DFT results

We ran MS2 on Pb4(BO3)2(SO4) (P21/c) and found that its average volume per atom is 15 Å³/atom. Measurements on it find a volume of 14.55 Å³/atom (294 K, diffraction). When Pb₂MnO₄ (P-42₁c, #114) is calculated with BLYP, the average volume per atom is 17 Å³/atom. Experiment gives it a volume of 14.98 Å³/atom (diffraction). We ran BLYP on Ba₅In₄Te₄S₇ (Imm2, #44) and found that its average volume per atom is 35 Å³/atom. As measured, it has a volume of 31.43 Å³/atom (293 K, diffraction). We ran r²SCAN+D4 on LaTe3 (Cmcm) and found that its average volume per atom is 33 Å³/atom. When Ruddlesden-Popper Sr2TiO4 (I4/mmm) is calculated with rVV10, the average volume per atom is 14 Å³/atom. In the lab, it shows a volume of 13.58 Å³/atom (diffraction). We ran r²SCAN+D4 on Fe3Si (Fm-3m) and found that its average volume per atom is 11 Å³/atom. Measurements on it find a volume of 11.34 Å³/atom (diffraction). We ran LAK on ZrAu2 (I4/mmm) and found that its average volume per atom is 20 Å³/atom. We ran r²SCAN+rVV10 on klockmannite CuSe and found that its average volume per atom is 20 Å³/atom. When it is measured, the volume is 19.31 Å³/atom (diffraction). When cubic La2O3 (Ia-3) is calculated with r2SCAN, the average volume per atom is 18 Å³/atom. In the lab, it shows a volume of 18.62 Å³/atom (diffraction). When K₂EuSiSe₅ (P2₁/c, #14) is calculated with rev-vdW-DF2, the average volume per atom is 28 Å³/atom. In experiments on it, the volume is 28.44 Å³/atom (171 K, diffraction). We ran revPBE+D3 on α-quartz GeO₂ (P3₁21, #152) and found that its average volume per atom is 14 Å³/atom. When GeO2 (P3121) is measured, the volume is 13.54 Å³/atom (298 K, diffraction). When Pd₂ZrIn (Fm-3m, #225) is calculated with revPBE+D3, the average volume per atom is 17 Å³/atom. When TiCl₄ (P2₁/c, #14) is calculated with BLYP (remark: it relaxed far from the starting structure), the average volume per atom is 176 Å³/atom. Experimentally, it has a volume of 29.62 Å³/atom (150 K, diffraction). When LiSrAl3N4 (P-1) is calculated with MS2, the average volume per atom is 11 Å³/atom. When Eu₂O₂(SO₄) (C2/c, #15) is calculated with r²SCAN+rVV10, the average volume per atom is 12 Å³/atom. When it is measured, the volume is 12.36 Å³/atom (diffraction). We ran vdW-DF2 on KAg₂SbS₄ (I-42m, #121) and found that its average volume per atom is 28 Å³/atom. Experimentally, it has a volume of 25.01 Å³/atom (diffraction). When BaSrTi₂O₆ (Fm-3m, #225) is calculated with PBE+D3, the average volume per atom is 12 Å³/atom. When GGG (Gd₃Ga₅O₁₂) is calculated with PBE, the average volume per atom is 12 Å³/atom. When it is measured, the volume is 11.87 Å³/atom (diffraction). When rocksalt EuS is calculated with MACE-MPA-0 (a learned potential that was trained on PBE), at its own relaxed structure and not DFT's, the average volume per atom is 25 Å³/atom. Measurements on EuS (Fm-3m) find a volume of 26.58 Å³/atom (diffraction). When NaGe₃P₃ (Pmc2₁, #26) is calculated with vdW-DF-cx, the average volume per atom is 22 Å³/atom. Measurements on NaGe3P3 (Pmc21) find a volume of 22.51 Å³/atom (93 K, diffraction). We ran r²SCAN0 on Bi₂I₄O₁₃ (P2₁2₁2₁, #19) and found that its average volume per atom is 16 Å³/atom. Experimentally, Bi2I4O13 (P212121) has a volume of 15.62 Å³/atom (163 K, diffraction). We ran SCAN on C15 LuRh₂ and found that its average volume per atom is 17 Å³/atom. Experimentally, LuRh2 (Fd-3m) has a volume of 16.58 Å³/atom (diffraction). When BaMnF₄ (Cmc2₁, #36) is calculated with HSE06, the average volume per atom is 16 Å³/atom. In experiments on it, the volume is 15.93 Å³/atom (255 K, diffraction). When MnB₄ (P2₁/c, #14) is calculated with rVV10, the average volume per atom is 7 Å³/atom. In the lab, MnB4 (C2/m) shows a volume of 7.33 Å³/atom (diffraction).